Simulation summary

In2 Mg2 Te5 [P-3m1] | r2SCAN+rVV10 | κ_L along the highest-κ direction at 300 K (r2SCAN, BTE) 2.20 W/m-K
Ge1 Na1 Zn1 [Imm2] | r²SCAN | relative width of the superconducting gap distribution on the Fermi surface in r2SCAN, with any spin-orbit coupling correction 30 % | r2SCAN London penetration depth λ_L in the clean limit, including any SOC correction 84 nm | ξ_0 (clean limit, r2SCAN + any SOC correction) 60 nm | λ⟨ω²⟩ (r2SCAN, with any SOC correction) 126 meV² | logarithmic average phonon frequency ω_log 8.5 meV
LiTiGa6 [P4/mmm], (001) surface | r²SCAN | surface energy σ 0.54 J m⁻²
TiCo4Ga3 [I4/mmm] | r²SCAN | formation enthalpy -0.34 eV/atom
TaO(PO4) [Pnma] | r2SCAN with independent particles and HSE06's gap, at 589 nm | refractive-index anisotropy Δn at 589 nm (when below the direct energy gap) 0.059 | refractive index at 589 nm (for photon energies below the direct gap) 1.83
Be1 S5 Zn4 [I-4m2] | HSE | a-axis lattice thermal conductivity at 300 K (BTE, HSE06) 21.10 W/m-K | phononic thermal conductivity κ_ph parallel to the crystallographic b axis at 300 K from the BTE at the HSE06 level 21.10 W/m-K | component of the lattice thermal conductivity tensor along c at 300 K (DFT-HSE06, BTE) 15.47 W/m-K | Λ_50 at 300 K (phonon BTE, HSE06) 252.9 nm | HSE06-BTE average κ_lat at 300 K with no isotope scattering 20.27 W/m-K | relative weight of four-phonon processes in the scattering of heat-conducting phonons at 300 K with the HSE06 hybrid functional 12 %
La3 Li1 Se4 [Pm-3m] | r2SCAN+rVV10 | density 5.61 g/cm³ | energy relative to the most stable decomposition products 12 meV atom⁻¹ | cohesive energy 5.27 eV/atom | density of states at the Fermi level 0.28 per eV per atom
Li8 O6 Ta1 [P-1] | r2SCAN, with HSE06's ε∞ | highest zone-centre vibrational frequency including the LO shift 793 cm^-1 | static birefringence 0.38
Ag5 Al5 Sr2 [Pmmm] | linear response in r2SCAN | dimensionless e-ph coupling constant 0.40
AlTa2Se6 [C2/m] | Meep, on r2SCAN+rVV10 | wire-grid PER at 365 nm 10.9 dB | transmission of the wire grid at 365 nm 74 %
Bi3 Se4 [R-3m] | r2SCAN+rVV10 | cell volume per atom 29.1 Å³ per atom [expt.: volume 29.67 Å³/atom (diffraction)]
Ag1 Al1 Mg2 Te4 [I-42m] | G0W0 with spin-orbit coupling | calculated band gap 2.99 eV
B1 Os6 Pa2(111) [Fm-3m] | r²SCAN | surface energy σ 2.62 J m⁻²
Na4GaAl2Si3O12I [Cc] | r²SCAN | formation enthalpy -2.73 eV/atom
perovskite SrBiO3 | r²SCAN | cell volume per atom 15.5 Å³ per atom [expt.: volume 15.38 Å³/atom (diffraction)]
Sr3Cr2S6 [R-3c] | r²SCAN | phonon mean free path at 50% cumulative lattice thermal conductivity at 300 K (BTE, r2SCAN) 19.6 nm | four-phonon scattering fraction for heat-carrying modes at 300 K from the Boltzmann transport equation with r2SCAN 5.4 %